Formula; Symmetry; Case; Theory; Result; measured
Sc2InN3; P-3m1; +1% uniaxial strain along [0001]; r²SCAN; volume per atom 12 Å³ per atom; -
CoNi3GeSi3; Pm; -; GGA-PBEsol; D(E) averaged from about 0.2 eV below to about 0.2 eV above E_F 0.267 states/eV per atom; -
TaNbO5; I4mm; -; revPBE; volume per atom 19 Å³ per atom; -
CoZnO2; P-4m2; -; MACE-MPA-0 (machine-learned potential); bulk elastic modulus 136 GPa; -
ZnSiO3; Ibam; +0.5% uniaxial strain along [010]; GGA-PBEsol; computed min. direct gap 3.553 eV; -
MnNiSb; F-43m; on the lattice of MnPtSb; GGA-PBE; "D(E) averaged from about 0.2 eV below to about 0.2 eV above E_F 0.388 states/eV per atom; mean magnitude of the group velocity on the Fermi surface 6.003 10⁵ m/s; spin polarization around the Fermi energy 47.91 %; highest spin moment of any atom 3.917 μ_B"; unstrained MnNiSb (F-43m): ordered moment 3.79 μB (for Mn, 15 K, polarized neutron scattering)
Ba2Fe4P3Br3; Amm2; +1.5% uniaxial strain along [100]; GGA-PBEsol; "unit-cell parameter a 5.252 Å; b-axis length 7.667 Å; c 13.20 Å; crystal density 5.189 g/cm3; ⟨d_NN⟩ 2.467 Å; shortest P–neighbor distance in the first coordination shell 2.228 Å"; -
BiSbSeTe2; R3m; at 1.5 GPa; PET-MAD-S 1.6+D3(BJ) (machine-learned potential); volume per atom 30 Å³ per atom; -